First-principles data

## NiSbSe4 [C2/m], at 2 GPa
r2SCAN+rVV10 results
lattice constant a: 11.32 Å
lattice constant b: 3.657 Å
lattice constant c: 6.309 Å
density: 6.420 g/cm³
mean distance to the nearest neighbour: 2.465 Å
shortest distance from Se to its first shell of neighbours: 2.413 Å

## PdCo5Fe [R3m, No. 160], -0.8% uniaxial strain parallel to [11-20]
PBEsol results
lattice constant a: 2.531 Å
lattice constant c: 42.77 Å
density: 9.651 g/cm³
mean distance to the nearest neighbour: 2.447 Å
shortest distance from Co to its first shell of neighbours: 2.419 Å
longest distance from Co to its first shell of neighbours: 2.637 Å

## UCuP2 [I4/mmm]
PBEsol results
lattice constant a: 3.722 Å
lattice constant c: 18.19 Å
density: 9.578 g/cm³
mean distance to the nearest neighbour: 2.534 Å
shortest distance from Cu to its first shell of neighbours: 2.389 Å
longest distance from Cu to its first shell of neighbours: 2.632 Å
measured: a = 3.803 Å (tabulated in-plane U-U distance); UCuP2 (tetragonal): density = 9.01 g/cm³

## ordered Sn0.1Ge0.3Si0.6 [Imm2, No. 44]
r2SCAN results
lattice constant a: 3.964 Å
lattice constant b: 3.965 Å
lattice constant c: 28.12 Å
density: 3.795 g/cm³
mean distance to the nearest neighbour: 2.409 Å